compound & space group & case & functional & remark & result & experiment \\
\hline
Cd$_{4}$HgSeTe$_{4}$ & No. 82 & uniaxial strain ∥ [110]: +2.4% & mBJ & - & calculated smallest direct gap 1.287 eV & - \\
Fr$_{3}$CsPt$_{2}$H$_{4}$ & No. 38 & (100)-plane biaxial strain: +3%, cell clamped out of plane & HISS & - & calculated smallest direct gap 2.249 eV; energy relative to the unstrained cell 4.626 meV/atom; mean in-plane stress, positive in tension 0.807 GPa & - \\
wurtzite-derived beryllium silicon nitride & - & (001)-plane biaxial strain: +1.6%, cell clamped out of plane & EV93 & - & calculated smallest direct gap 5.827 eV & - \\
Ag$_{2}$AsOF$_{5}$ & No. 44 & - & evGW0@r2SCAN & - & calculated smallest direct gap 5.144 eV & - \\
Zr3N4 & R-3m & +1.6% biaxial strain in the (0001) plane, other dimensions held & DD-RSH-CAM & - & calculated smallest direct gap 2.095 eV & unstrained Zr3N4 (cubic Th3P4 type, I-43d): band gap = 1.6 eV (direct; spectroscopy combined with theory, soft X-ray spectroscopy) \\
BeZn$_{2}$S$_{3}$ & No. 44 & - & GLLB-SC & - & calculated smallest direct gap 4.673 eV & - \\
AuBiOTe & No. 129 & same cell size and shape as AgBiOTe & r2SCAN+D4 & - & calculated smallest direct gap 0.416 eV & - \\
CsGe$_2$KPd & P$\bar{6}$m2, no. 187 & - & r2SCAN meta-GGA & - & calculated smallest direct gap 0.554 eV & - \\
BiInS$_{3}$ & No. 36 & - & DD-r2SCANH & - & calculated smallest direct gap 2.698 eV & BiInS3 (Pnma): band gap = 1.3 eV (film, 500 nm, optical absorption) \\
Sr$_{2}$BaPbS$_{4}$ & No. 10 & - & r2SCAN meta-GGA & - & calculated smallest direct gap 2.889 eV & - \\
GaAl$_{3}$N$_{2}$P$_{2}$ & No. 156 & (0001)-plane biaxial strain: +4.5%, cell clamped out of plane & mBJ & - & calculated smallest direct gap 0.397 eV & - \\
Ba$_{2}$NF & No. 166 & at 4 gigapascals & HSE06 hybrid DFT & - & calculated smallest direct gap 1.747 eV & - \\
LaInCu$_{2}$O$_{4}$ & No. 164 & - & GW (G₀W₀@r2SCAN) & - & calculated smallest direct gap 1.761 eV & - \\
alpha-Sn & Fd-3m & -3% uniaxial strain along [110], other dimensions held & HSE06 hybrid DFT & doubtful & calculated smallest direct gap 0.325 eV & unstrained Sn (α (gray tin), Fd-3m): band gap = 0.0 eV (zero-gap) \\
AsNbO4 & Cmc21 & - & DFT-LDA & - & calculated smallest direct gap 2.392 eV & - \\
BaWS$_{4}$ & No. 88 & - & DFT-LDA & - & calculated smallest direct gap 1.369 eV & - \\
β-tellurium trioxide & - & uniaxial strain ∥ [0001]: +1.6% & DD-PBE0 & - & calculated smallest direct gap 3.062 eV & - \\
CaZrO3 & R3c & - & SG4 & - & calculated smallest direct gap 4.521 eV & - \\
Cs$_{6}$OTe$_{2}$ & No. 164 & - & HSE06 hybrid DFT & - & calculated smallest direct gap 2.644 eV & - \\
Mg$_{5}$ZnS$_{2}$Te$_{4}$ & No. 156 & - & r2SCAN+SOC & - & calculated smallest direct gap 1.976 eV & - \\
AlB$_{2}$N$_{3}$ & No. 186 & -1.5% (0001) biaxial strain & DD-RSH-CAM & - & calculated smallest direct gap 7.284 eV & - \\
YIn$_{2}$GaN$_{4}$ & No. 25 & - & mTASK & - & calculated smallest direct gap 1.734 eV & - \\
Ga$_{5}$PAs$_{2}$Sb$_{2}$ & No. 160 & - & HSE12s+SOC & doubtful: the gap is so narrow that the bands may be crossed or inverted & calculated smallest direct gap 0.046 eV & - \\
Ge$_{2}$Nb$_{2}$O$_{7}$ & No. 12 & - & LAK & - & calculated smallest direct gap 1.915 eV & - \\